Computed values

Compound & Symmetry & Case & Theory & Result & measured \\
\hline
CaAg$_2$ & No. 191 & - & PET-OMat-S (machine-learned potential) & elastic stiffness constant C$_{44}$ 15.38 GPa; Poisson's ratio from the Hill-averaged bulk and shear moduli 0.331; polycrystalline P-wave velocity 3.190 km s⁻¹; polycrystalline transverse sound velocity 1.603 km s⁻¹; elastic Debye temperature θ$_D$ 185.6 K & - \\
C$_4$H$_9$NO$_4$Se & No. 7 & - & HSE06+D3 & V/N 9.8 Å3/atom & - \\
NbW$_3$S$_4$Se$_4$ & No. 44 & uniaxial [001] strain of +3% & HSE06+D3(BJ) & density of states N(E) averaged over approximately E$_F$ ± 0.4 eV 0.238 states/eV per atom & - \\
barium orthovanadate & No. 166 & -1% (0001) biaxial strain & PET-OMat-S (machine-learned potential) & strain energy 1.160 meV/atom; average in-plane stress (tensile positive) -1.124 GPa & - \\
α-BFO & - & -2% (11$\bar{2}$0) biaxial strain & HISS & theoretical lowest direct band-gap energy E$_{dir}$ 4.119 eV; maximum spin magnetic moment on a single atom 4.137 μ_B & BiFeO3 (R3c): ordered moment = 3.9 μB (for Fe, give or take 0.2, including the spin that spreads onto neighbouring oxygen, at 5 K, by inelastic neutron scattering, on a single crystal) \\
magnesium hexafluorotitanate & No. 163 & uniaxial [0001] strain of +3% & DFT-PBEsol & theoretical energy band gap 4.80 eV & - \\
Hf5In2N3 & R-3m & - & N12 & ΔH$_f$ -1.16 eV per atom & - \\
C$_{12}$H$_{12}$N$_2$Te$_2$ & No. 2 & uniaxial [001] strain of +1.2% & r2SCAN+D3(BJ) & theoretical lowest direct band-gap energy E$_{dir}$ 1.577 eV & - \\
WMoRuCu & Pmm2 & - & DFT (LDA) & density of states N(E) averaged over approximately E$_F$ ± 0.2 eV 0.757 states/eV per atom; ⟨v$_F$⟩ 3.925 10⁵ m/s & - \\
K3MnO4 & I-42m & - & TM & theoretical energy band gap 1.69 eV & - \\
C15 ZrCr2 & Fd-3m & +3% biaxial strain in the (111) plane, other dimensions held & DFT-PBEsol & density of states N(E) averaged over approximately E$_F$ ± 0.2 eV 0.686 states/eV per atom; strain energy 31.85 meV/atom; average in-plane stress (tensile positive) 11.19 GPa & - \\
C$_4$H$_5$F$_3$O$_3$ & No. 2 & P = 1.5 GPa & r2SCAN+D3(BJ) & V/N 8.8 Å3/atom & C4H5F3O3 (P-1) at ambient pressure: volume = 9.98 Å³/atom (100 K, diffraction) \\